Computed values

GGA-PBE gives orthorhombic calcium magnesium scandium germanide CaMgScGe2 (No. 65) a volume of 22.2 Å³/atom.
SevenNet-0 (machine-learned potential) gives tetragonal intermetallic RuCuAl4 (No. 97) a volume of 15.5 Å³/atom.
PET-MAD-S 1.6 (machine-learned potential) gives orthorhombic intermetallic Mo3Al (No. 71) a volume of 15.5 Å³/atom.
GGA-PBE gives orthorhombic Nb2CN (No. 38) a volume of 11.2 Å³/atom.
GGA-PBE predicts that orthorhombic tin germanide SnGe (No. 45) has a volume of 27.8 Å³/atom.
PBE+rVV10L gives tetragonal AlBP2 (No. 115) a volume of 15.9 Å³/atom.
GGA-PBE gives tetragonal GaAl2NP2 (No. 119) a volume of 16.7 Å³/atom.
GGA-PBEsol gives monoclinic intermetallic GaAl2 (No. 15) a volume of 16.7 Å³/atom.
r2SCAN+rVV10 predicts that orthorhombic cobalt iridium silicide CoIr2Si6 (No. 71) has a volume of 14.2 Å³/atom.
optB88-vdW predicts that orthorhombic intermetallic Zr3Cu2Au2Pb2 (No. 38) has a volume of 20.0 Å³/atom.
PET-OMAD-S+D3(BJ) (machine-learned potential) predicts that chalcopyrite copper gallium diselenide has a volume of 20.8 Å³/atom. As measured, CuGaSe2 (I-42d) has a volume of 21.76 Å³/atom (293 K, diffraction).
GGA-PBEsol predicts that YScTa2Ga4As4 (C222) has a volume of 17.2 Å³/atom.
GGA-PBE predicts that tetragonal Ta2SiC (No. 123) has a volume of 14.1 Å³/atom.
PET-OMAD-S+D3(BJ) (machine-learned potential) predicts that monoclinic Cs4LiAgV2O8 (No. 8) has a volume of 18.3 Å³/atom.
SevenNet-0 (machine-learned potential) predicts that CoCu (P63/mmc) has a volume of 11.4 Å³/atom.
GGA-PBEsol predicts that orthorhombic platinum palladium germanide PtPdGe2 (No. 31) has a volume of 16.0 Å³/atom.
GFN1-xTB (tight binding) predicts that tetragonal Al2GaBAs4 (No. 111) has a volume of 19.8 Å³/atom.
rev-vdW-DF2 predicts that monoclinic Pt2SSe3 (No. 6) has a volume of 20.0 Å³/atom.
MACE-MPA-0 (machine-learned potential) gives orthorhombic manganese ruthenium phosphide MnRuP2 (No. 26) a volume of 12.4 Å³/atom.
GGA-PBEsol predicts that trigonal intermetallic AgCuAl (No. 156) has a volume of 14.5 Å³/atom.
GGA-PBE gives δ-niobium nitride a volume of 10.8 Å³/atom. In experiments on it, the volume is 10.57 Å³/atom (diffraction).
MACE-MPA-0 (machine-learned potential) gives rhombohedral scandium indium nitride ScInN2 (No. 166) a volume of 12.3 Å³/atom.
GGA-PBE gives orthorhombic TaSi2 (tantalum disilicide) (No. 70) a volume of 14.8 Å³/atom. As measured, TaSi2 (P6422) has a volume of 14.47 Å³/atom (diffraction).
SevenNet-l3i5+D3(BJ) (machine-learned potential) predicts that monoclinic In2Al2AsPSb2 (No. 6) has a volume of 28.2 Å³/atom.